First-principles data

formula  space group  case  method  theoretical band gap [eV]  lab value
Ba₂RuTaO₆  No. 123  (001) biaxial strain, ε = +3%  HSE06  0.0  -
Pt₃In₂  No. 194  uniaxial strain ∥ [0001]: -2.25%  revPBE  0.0  unstrained Pt3In2 (P63/mmc): band gap = 0 eV (a metal, no gap)
aluminum tantalate  No. 109  -  HSE06@PBE  4.6  -
α-quartz silica  -  (0001) biaxial strain, ε = +0.75%  HSE06+D3(BJ)  7.4  unstrained SiO2 (quartz, P3121): band gap = 9.0 eV (approximate)
ordered SnS₀.₂₅Se₀.₇₅  No. 25  at the lattice parameters of Zn₄SSe₃  r2SCAN  0.0  unstrained SnS0.25Se0.75 (alloy, Pnma): band gap = 0.94 eV (300 K)
Fe₃Pt₂Pd₃  No. 115  at the lattice parameters of Fe₃Pt₂Ni₃  PBE  0.0  -
TiMo₇  No. 12  uniaxial strain ∥ [001]: -3%  LDA  0.0  -
rock salt barium selenide  -  -  PBE0  3.5  band gap = 3.7 eV
2H-Si₀.₅Ge₀.₅  -  -  GW (G0W0@PBE)  0.8  Si0.5Ge0.5 (alloy, amorphous): optical gap = 1.45 eV (film, hydrogenated a-Si,Ge:H, about 50 at.% Ge, glow discharge, Tauc plot)
Hf2TiWSi8  C222  -  PBE  0.0  -
orthorhombic barium bromide  No. 62  P = 2 GPa  GLLB-SC  7.0  -
stannous fluoride  No. 136  -  HSE06@PBE  3.7  -
InGaAlP₃  No. 156  -  GW (G0W0@PBE)  1.6  -
pyrargyrite (Ag3SbS3)  R3c  at 0.5 GPa  HSE06  1.6  Ag3SbS3 (R3c) at ambient pressure: band gap = 1.9 eV (approximate)
SiGe5N8  Cc  -2.4% biaxial strain in the (001) plane, other dimensions held  HSE06  4.8  -
rutile SnO2  P42/mnm  +2% biaxial strain in the (001) plane  GW (G0W0@PBEsol)  2.2  unstrained SnO2 (P42/mnm): band gap = 3.6 eV (300 K, optical)